{"formula": "Pt2Sn2Se5S3", "case": "free-standing 2D crystal", "xc": "LDA", "remark": "doubtful: the reference from which the result counts may be unsound", "conduction band minimum below the vacuum level [eV]": 4.85}
{"formula": "MnCl3", "sg": "P3212", "case": "sheet, 2 layers", "xc": "rVV10", "remark": "not the ground state", "conduction band minimum below the vacuum level [eV]": 6.23}
{"formula": "Y2O3", "sg": "R-3c", "case": "(0001) surface, 7.5 Å film", "xc": "LDA", "conduction band minimum below the vacuum level [eV]": 1.63, "expt.": "Y2O3 (Ia-3): electron affinity = 1.84 eV"}
{"formula": "stishovite (silica)", "sg": "P4_2/mnm, no. 136", "case": "(110) facet, 14.7 Å thin film", "xc": "PBE+D3(BJ)", "conduction band minimum below the vacuum level [eV]": 3.89, "expt.": "SiO2 (amorphous): electron affinity = 0.9 eV (300 K, approximate)"}
{"formula": "Al2PAs (11-20)", "sg": "R3m, no. 160", "case": "6.0 Å thin film", "xc": "HSE06", "conduction band minimum below the vacuum level [eV]": 4.92}
{"formula": "ZnMg3O4 (11-20)", "sg": "P3m1, no. 156", "case": "6.4 Å thin film", "xc": "LDA", "conduction band minimum below the vacuum level [eV]": 3.33}
{"formula": "Zn2Mg3O5 (001)", "sg": "Immm, no. 71", "case": "22.5 Å thin film", "xc": "r²SCAN", "conduction band minimum below the vacuum level [eV]": 2.55}
{"formula": "TaGaC2 (11-20)", "sg": "R3m, no. 160", "case": "8.6 Å thin film", "xc": "SCAN", "conduction band minimum below the vacuum level [eV]": 3.66}
{"formula": "zinc-blende gallium nitride (110)", "case": "8.0 Å thin film", "xc": "r²SCAN", "conduction band minimum below the vacuum level [eV]": 4.02, "expt.": "GaN (wurtzite, P63mc): electron affinity = 4.1 eV (298 K)"}
{"formula": "Sr2PdO3", "sg": "Immm", "case": "(001) surface, 12.7 Å film", "xc": "r²SCAN", "conduction band minimum below the vacuum level [eV]": 2.33}
{"formula": "sodium magnesium fluoride (001)", "sg": "Pnma, no. 62", "case": "5.4 Å thin film", "xc": "HSE06@PBE", "conduction band minimum below the vacuum level [eV]": 1.75}
{"formula": "lonsdaleite (carbon)", "sg": "P6_3/mmc, no. 194", "case": "(10-10) facet, 8.7-Å-thick slab passivated with hydrogen", "xc": "PBE", "conduction band minimum below the vacuum level [eV]": 0.94}
{"formula": "InCu2ScO4 (010)", "sg": "C2/m, no. 12", "case": "8.1 Å thin film", "xc": "PBEsol", "conduction band minimum below the vacuum level [eV]": 3.48}
{"formula": "3R-MoTe2", "sg": "R3m", "case": "sheet, 2 layers", "xc": "rev-vdW-DF2", "remark": "doubtful", "conduction band minimum below the vacuum level [eV]": 4.08, "expt.": "MoTe2 (P63/mmc): electron affinity = 4.14 eV (film, 5.6 nm, UPS valence edge combined with the Tauc gap)"}
{"formula": "Pt2TiS2Se4", "case": "free-standing 2D crystal", "xc": "rSCAN", "remark": "doubtful", "conduction band minimum below the vacuum level [eV]": 5.06}
{"formula": "HfSSe", "sg": "R3m", "case": "sheet, 2 layers", "xc": "PBEsol", "remark": "doubtful", "conduction band minimum below the vacuum level [eV]": 5.99}
{"formula": "Zn2SSe (010)", "sg": "Pmc2_1, no. 26", "case": "20.5 Å thin film", "xc": "PBEsol", "conduction band minimum below the vacuum level [eV]": 4.26}
{"formula": "WZrCu2O6 (11-20)", "sg": "R-3, no. 148", "case": "5.2 Å thin film", "xc": "PBEsol", "conduction band minimum below the vacuum level [eV]": 3.96}
{"formula": "Cd3SeTe2 (11-20)", "sg": "P3m1, no. 156", "case": "4.6 Å thin film", "xc": "PBE", "conduction band minimum below the vacuum level [eV]": 3.62}
{"formula": "CuPt-ordered Ga2AsSb", "sg": "R3m", "case": "(11-20) surface, 10.4 Å film", "xc": "r2SCAN+SOC", "conduction band minimum below the vacuum level [eV]": 4.16}
{"formula": "Ge2STe (010)", "sg": "Cm, no. 8", "case": "8.1 Å thin film", "xc": "PBEsol", "conduction band minimum below the vacuum level [eV]": 4.07}
{"formula": "MoWO6", "sg": "Pm, no. 6", "case": "free-standing 2D crystal, layer count 1", "xc": "PBE", "remark": "doubtful", "conduction band minimum below the vacuum level [eV]": 7.65}
{"formula": "ZrSnO4", "case": "free-standing 2D crystal", "xc": "PBEsol", "conduction band minimum below the vacuum level [eV]": 5.37}
{"formula": "InCu2AlO4 (11-20)", "sg": "P-3m1, no. 164", "case": "6.2 Å thin film", "xc": "HSE06", "conduction band minimum below the vacuum level [eV]": 3.77}